DFT results

Crystal  Space group  System  Functional  Remark  Result  lab value
Au3Sn4  R-3m  -  HSE06  -  DOS within ~0.2 eV of E_F 0.411 states/eV per atom  -
ZrTaNi4Te6  Pm  -  rev-vdW-DF2  -  V/N 23.1 Å³/atom  -
Ag8Co  I4/mmm  -  EAM (force field)  not the ground state  arithmetic mean of the Voigt and Reuss shear moduli 36.66 GPa; VRH Young's modulus 99.18 GPa; c11 171.2 GPa; c12 64.70 GPa; c13 99.61 GPa; c33 140.8 GPa  -
CoNiCl6  P-31m  uniaxial [0001] strain of +3%  LDA  -  spin polarisation of the electronic states near the Fermi level 86.62 %; highest spin moment of any atom 0.739 μ_B  -
Hf4AuC2As  P-6m2  -  vdW-DF2  -  DOS within ~0.2 eV of E_F 0.443 states/eV per atom  -
ordered Li2Sn0.5Si0.5S3  P1  -  PBEsol  -  calculated smallest direct gap 2.409 eV  -
ScGaNb2O8  P-1  +4.5% (010) biaxial strain, out-of-plane dimension fixed  r2SCAN  -  mean distance to the closest neighbouring atom 1.975 Å; minimum first-shell distance around Ga 2.025 Å; largest Ga–ligand distance in the first coordination shell 2.166 Å  -
LuScGa2O6  P-3  -  r2SCAN  -  CBM effective mass 0.39 m₀  -
Sc2S2Se  Immm  [001], [100] shear strain component = +1.5%  WC  -  CBM effective mass 0.46 m₀  -
ruthenium  -  -  GFN1-xTB (tight binding)  -  V/N 14.1 Å³/atom  volume = 13.55 Å³/atom (diffraction)
AuZn2Pb  P4/mmm  with the lattice vectors of AuZn2Ga  PBEsol  -  R(589 nm) 80.10 %; optical constant n at 589 nm 2.470; optical constant k at λ = 589 nm 6.132; optical constant n at 193 nm 0.951; optical constant k at λ = 193 nm 1.855  -
Cd3Sn2Se2Te3  C2/m  -  PBEsol  -  Debye temperature Θ_D from the average sound velocity 199.7 K  -